Calculations on Al4PAs2Sb (#82) with PET-OMAD-S (machine-learned potential) yield a formation energy from the elements of -0.36 eV/atom.
Calculations on Cd3Pt4Li (#139) with PET-OMAD-S (machine-learned potential) yield a volume of 15.9 Å3/atom.
With SG4, we obtain for Ba6MgZnO8 (#155) a theoretical Eg (direct) of 2.001 eV.
With r²SCAN, we obtain for ordered Hf0.5Zr0.5O2 (#65) ((100) plane strained biaxially by +1%) an a-axis lattice constant of 6.814 angstrom, a lattice parameter b of 6.927 angstrom, a length of lattice vector c of 3.265 angstrom, a mass per unit volume of 7.192 g/cc, an average nearest-neighbor distance ⟨dNN⟩ of 2.090 angstrom and a distance from hafnium to the closest atom in its first coordination shell of 2.074 angstrom.
With HSE, we obtain for La2Hf2O7 (C2/m) (remark: doubtful) a hole effective mass (harmonic mean over directions) of 1.665 m0.
Calculations on TaNiCoCu3 (R3m) with GGA-PBEsol yield a bulk modulus K of 216 GPa.
With TASK, we obtain for La3Au2Zn (#123) a DOS within ~0.4 eV of EF of 0.656 states/eV per atom.
With HSE, we obtain for Ag3Cu2 (#69) a volume of 15.5 Å3/atom.
With GGA-PBEsol, we obtain for Pt3Cd (Pm-3m) (-0.8% biaxial strain in the (001) plane) a volume of 15.7 Å3/atom.
With PET-OMAD-S (machine-learned potential), we obtain for Pb7STe6 (#166) (remark: without LO-TO splitting) a highest optical phonon frequency at Γ of 181 cm-1.
Calculations on NiGeO3 (R3c) (on the lattice of NiSnO3) with PET-OMat-S (machine-learned potential) yield a lowest zone-center optical phonon frequency (negative if imaginary) of 94.19 cm-1.
Calculations on Mn4Pd4BiSb3 (#215) with HSE yield a theoretical E_gap of 0.00 eV.
Calculations on C54 titanium disilicide (#70) ((100) plane strained biaxially by -1.6%) with HSEsol yield a theoretical E_gap of 0.00 eV. In experiments on unstrained TiSi2 (Fddd), the band gap is 0 eV (a metal, no gap).
With GGA-PBEsol, we obtain for InAlTe3 (P21/m) (on the lattice of BiAlTe3) (remark: without LO-TO splitting) a highest optical phonon frequency at Γ of 364 cm-1.
With r²SCAN, we obtain for ordered InP0.5As0.5 (#160) ((0001) plane strained biaxially by +1%) a lowest zone-center optical phonon frequency (negative if imaginary) of 39.21 cm-1.
Calculations on NbRhGe (#216) (uniaxially strained by +1.5% along [110], zero transverse strain) with GGA-PBEsol yield a lowest zone-center optical phonon frequency (negative if imaginary) of 193.8 cm-1.
With HSE, we obtain for cubic zirconium(III) nitride a volume of 11.9 Å3/atom. Experimentally, it has a volume of 11.99 Å³/atom (diffraction).
With GGA-PBEsol, we obtain for KInSe2 (#119) (remark: doubtful) an average ε∞ of 6.060 and a n∞ (orientational average) of 2.462.
Calculations on Ba3Sc2ZrO9 (#164) with r²SCAN yield an a-axis lattice constant of 5.922 angstrom, a length of lattice vector c of 7.265 angstrom, a mass per unit volume of 5.548 g/cc, an average nearest-neighbor distance ⟨dNN⟩ of 2.261 angstrom, a distance from scandium to the closest atom in its first coordination shell of 2.093 angstrom and a distance from scandium to the furthest atom in its first coordination sphere of 2.102 angstrom.
Calculations on CaC2N2Se2 (#15) (+1.2% axial strain in the [010] direction) with HSE yield a distance from nitrogen to the furthest atom in its first coordination sphere of 1.171 angstrom.
With rVV10, we obtain for MgRuPtAl (F-43m) a DOS within ~0.2 eV of EF of 0.341 states/eV per atom and an average Fermi velocity of 7.282 10⁵ m/s.
With LDA (VWN), we obtain for MgZn5 (#189) (remark: doubtful) a DOS within ~0.2 eV of EF of 0.285 states/eV per atom.
Calculations on Ti2YS (#160) with GGA-PBEsol yield a Debye temperature from elastic constants of 318.6 K.
With HSEsol, we obtain for L12 TiPd3 (remark: without LO-TO splitting) a highest optical phonon frequency at Γ of 227 cm-1.